DFT results

At the PBEsol level, monoclinic V2OH2F2 [#15] shows a ΔEf of -1.48 eV per atom.
At the LDA level, orthorhombic Mg2YNi [#63] (remark: doubtful: it includes the strain energy of another functional's geometry) shows a ΔEf of -0.23 eV per atom.
At the PET-MAD-S 1.6+D3(BJ) (machine-learned potential) level, a two-dimensional crystal of triclinic ZrSe2Br2 [#2] (1-layer slab) shows a ΔEf of -1.35 eV per atom.
According to vdW-DF2, trigonal Hf2TiS4Se2 [#164] has a ΔEf of -1.51 eV per atom.
At the r²SCAN level, YSc2InN4 [P2/m] shows a ΔEf of -1.56 eV per atom.
According to PBEsol, Ca2LaZn3 [P4/mmm] has a ΔEf of -0.23 eV per atom.
At the r²SCAN level, VRuRhZn [F-43m] shows a ΔEf of -0.45 eV per atom.
At the r²SCAN level, hexagonal Tl3AsO4 [#173] shows a ΔEf of -1.21 eV per atom.
In experiments on AgTl3Te2 (P21/c), the formation enthalpy is -149.1 kJ/mol, or -0.2576 eV/atom (298 K, EMF). At the LDA level, monoclinic AgTl3Te2 [#14] (remark: doubtful: it includes the strain energy of another functional's geometry) shows a ΔEf of -0.17 eV per atom.
At the BEEF-vdW level, hexagonal LaAu2In [#194] (remark: doubtful: it includes the strain energy of another functional's geometry) shows a ΔEf of -0.66 eV per atom.
According to vdW-DF-cx, tetragonal LaYMg5Cd [#123] (remark: doubtful: it includes the strain energy of another functional's geometry) has a ΔEf of -0.13 eV per atom.
According to MACE-MPA-0 (machine-learned potential), monoclinic InGaTe3 [#14] has a ΔEf of -0.33 eV per atom.
At the SevenNet-l3i5 (machine-learned potential) level, rhombohedral Cs2K2CdAs2 [#166] shows a ΔEf of -0.43 eV per atom.
According to PBEsol, trigonal In3Ga5N4As4 [#156] has a ΔEf of 0.03 eV per atom.
At the PET-OMat-S (machine-learned potential) level, orthorhombic ScAu3 [#59] shows a ΔEf of -0.66 eV per atom.
According to r²SCAN, tetragonal KGaTe2 [#122] has a ΔEf of -0.81 eV per atom.
According to PET-MAD-S 1.6 (machine-learned potential), tetragonal Zr5Ti2N7 [#139] has a ΔEf of -1.93 eV per atom.
At the AM05 level, Cu4Zn5 [I4/mmm] shows a ΔEf of -0.10 eV per atom.
At the rVV10 level, a two-dimensional crystal of monoclinic Hf4SnSe9Te [#8] (1-layer slab) shows a ΔEf of -0.91 eV per atom.
According to PET-OMat-S (machine-learned potential), Ta4IrCo [P4/mcc] has a ΔEf of -0.32 eV per atom.
At the r²SCAN level, hexagonal V4AgGaC2 [#187] shows a ΔEf of -0.46 eV per atom.
At the HSE06 level, monoclinic KTlO [#12] shows a ΔEf of -0.95 eV per atom.
According to PBEsol, In3Al2P5 [C2] has a ΔEf of -0.36 eV per atom.
According to vdW-DF-cx, tetragonal ScNb2Rh9 [#123] has a ΔEf of -0.58 eV per atom.